Calculations on monoclinic LaAuO3 in P21/m with GGA-PBEsol yield a hole mass (harmonic mean over directions) of 1.790 m_e, a shear modulus (Hill average) of 32.58 GPa, a Young's modulus (Hill average) of 88.68 GPa, a Poisson's ratio (Hill average) of 0.361 and a longitudinal speed of sound in a polycrystal of 4.261 km/s.
Calculations on V_Ag^× in orthorhombic MgAg2Ga5 in Pbam (calculated in a cell of 32 atoms) with HSE yield a density of states within about 0.4 eV of the Fermi level of 0.275 states/eV per atom.
With GGA-PBEsol, we obtain for Se_i^× in orthorhombic Sb2SeTe2 in Pnma (40-atom supercell, referenced to the pure elements) a defect formation energy of 0.40 eV.
With rMS-RPBEl, we obtain for TaW2 in P63/mmc a density of states within about 0.4 eV of the Fermi level of 0.806 states/eV per atom.
Calculations on tetragonal MnFe4Ni5 in P4/m with GGA-PBEsol yield an elastic constant C13 of 140.2 GPa, an elastic constant C33 of 328.8 GPa, an elastic constant C44 of 144.6 GPa, a largest spin moment on one atom of 2.512 μB, a Poisson's ratio (Hill average) of 0.266 and a longitudinal speed of sound in a polycrystal of 5.958 km/s.
Calculations on the (100) surface plane of orthorhombic Ta2Al3 in Fdd2 (6.8 Å slab) with HSE yield a work function of 4.17 eV.
With SevenNet-0 (machine-learned potential), we obtain for Sc2AsS in R-3m a lowest optical phonon at the zone centre (negative if imaginary) of 97.75 cm⁻¹.
Calculations on tetragonal Ca4La2As3O2 in I4/mmm with r²SCAN yield an energy of formation of -2.15 eV/atom.
With r²SCAN, we obtain for V_Zn^× (site 4 of 6) in trigonal Zn3SSe2 in P3m1 (calculated in a cell of 36 atoms) (remark: doubtful) a net spin moment of the cell of 0.285 μB and a largest spin moment on one atom of 0.045 μB.
Calculations on CoFe in Cmme with GGA-PBEsol yield a net moment of 2.14 μB/atom. In experiments on CoFe (CsCl type (B2), Pm-3m), the saturation moment per atom is 2.35 μB (atomically ordered).
With GGA-PBEsol, we obtain for hexagonal ZrTaW4 in P63mc a density of states within about 0.4 eV of the Fermi level of 0.635 states/eV per atom, a shear modulus (Hill average) of 86.37 GPa, a Young's modulus (Hill average) of 232.1 GPa, a highest zone-centre vibration of the computed cell of 271.3 cm⁻¹, an energy of mixing from TaW2 and ZrW2 in the P63/mmc structure of -6.118 meV/atom and a Poisson's ratio (Hill average) of 0.344.
Calculations on Au_Ni in γ′-trinickel aluminide (1/24 substitution) with GGA-PBEsol yield a density of states within about 0.4 eV of the Fermi level of 0.948 states/eV per atom, a spin polarisation near the Fermi level of -22.38 %, a net spin moment of the cell of 4.687 μB and a largest spin moment on one atom of 0.280 μB.
Calculations on hexagonal MgAlB4 in P6/mmm with r²SCAN yield a density of states within about 0.4 eV of the Fermi level of 0.109 states/eV per atom.
Calculations on hexagonal ordered Ba0.5Ca0.5P in P-6m2 with HSE yield an elastic constant C44 of 28.60 GPa, a Poisson's ratio (Hill average) of 0.246, a longitudinal speed of sound in a polycrystal of 4.961 km/s, a transverse speed of sound in a polycrystal of 2.879 km/s and an elastic Debye temperature of 309.7 K.
Calculations on the (110) surface plane of orthorhombic Co3Si in Cmcm (14.2 Å slab) with HSE (remark: doubtful: the cells may be in different spin or electronic states, so their differences needn't come from the stated change) yield a net moment of 1.15 μB/atom.
With r²SCAN, we obtain for V_Pd^× (site 1 of 5) in tetragonal HfPd14Ag in P4/mmm (32-atom supercell, referenced to the pure elements) a defect formation energy of 1.56 eV.
With rVV10, we obtain for Cl substituting for S (site 2 of 3) in Re2S3Te in P-1 (1 in 18) a net spin moment of the cell of 1 μB and a largest spin moment on one atom of 0.498 μB.
Calculations on La_Pt^× in monoclinic La3Pt2Si4 in C2/m (calculated in a cell of 27 atoms) with r²SCAN yield a density of states within about 0.4 eV of the Fermi level of 0.522 states/eV per atom.
With MS0, we obtain for V_O^× (site 8 of 8) in monoclinic Sc3Cd2InO8 in Cm (28-atom supercell, referenced to the pure elements) (remark: doubtful: it includes the strain energy of another functional's geometry) a defect formation energy of 2.72 eV.
With rev-vdW-DF2, we obtain for a film with its surfaces parallel to the (010) planes of TiMo3 (approximately 9 Å thick, {110} in cubic notation) a work function of 4.77 eV.
Calculations on rhombohedral Mg4Pt2Ag in R-3m with r2SCAN+SOC (remark: doubtful: it includes the strain energy of another functional's geometry) yield an energy of formation of -0.62 eV/atom.
Calculations on monoclinic K2PbSeTe in P21/m with HSEsol yield a calculated smallest direct gap of 1.801 eV.
Calculations on a neutral Cd-on-Zn antisite in CdZnSe2 in I-42d (32-atom cell) with HSE yield a calculated widest gap near the Fermi level of 1.812 eV and a calculated gap between filled and empty levels of 1.812 eV. When undoped CdZnSe2 (alloy, F-43m) is measured, the band gap is 2.1 eV (experimental value quoted from Adachi's 2009 compilation).
With SevenNet-l3i5 (machine-learned potential), we obtain for monoclinic TiVN in P21/c an energy of formation of -1.16 eV/atom.
With HSE, we obtain for the (10-10) surface plane of hexagonal Cu3Sn in P63/mmc (4.8 Å slab) a calculated band gap of 0.00 eV. Experiment gives bulk Cu3Sn (Cmcm) a band gap of 0 eV (metallic, no gap).
Calculations on HfSnS2Te2 in Cm with SCAN+rVV10 yield a density of states within about 0.4 eV of the Fermi level of 0.292 states/eV per atom.
Calculations on monoclinic Sr2NiPdSe4 in C2/m with mBEEF (remark: doubtful: it includes the strain energy of another functional's geometry) yield an energy of mixing from SrPdSe2 and SrNiSe2 in the Cmcm structure of 2.163 meV/atom.
With r²SCAN, we obtain for the (010) surface plane of orthorhombic TaIr5 in Cmmm (5.8 Å slab) a density of states within about 0.2 eV of the Fermi level of 0.871 states/eV per atom.
Calculations on Na substituting for Zr in HfZr2NbN4 in P4/mmm (1 in 8) with MACE-MPA-0 (machine-learned potential) yield a substitution energy of 2.17 eV.
Calculations on the (010) surface plane of orthorhombic Co6GaAl5 in Cmmm (18.0 Å slab) with r2SCAN+rVV10 yield a work function of 5.00 eV.
With r²SCAN, we obtain for a film with its surfaces parallel to the (11-20) planes of AgCu2 (thickness ≈ 8 Å, indexed as {211} in the underlying cubic cell, Al substituted for the outermost Ag) a density of states within about 0.2 eV of the Fermi level of 0.356 states/eV per atom.
Calculations on RuPb2 in P4/mmm with r²SCAN yield a lattice constant a of 4.743 Å, a lattice constant c of 3.225 Å, a density of 11.80 g/cm³, a mean distance to the nearest neighbour of 2.868 Å and a mean distance from Pb to its 10 nearest neighbours of 3.133 Å.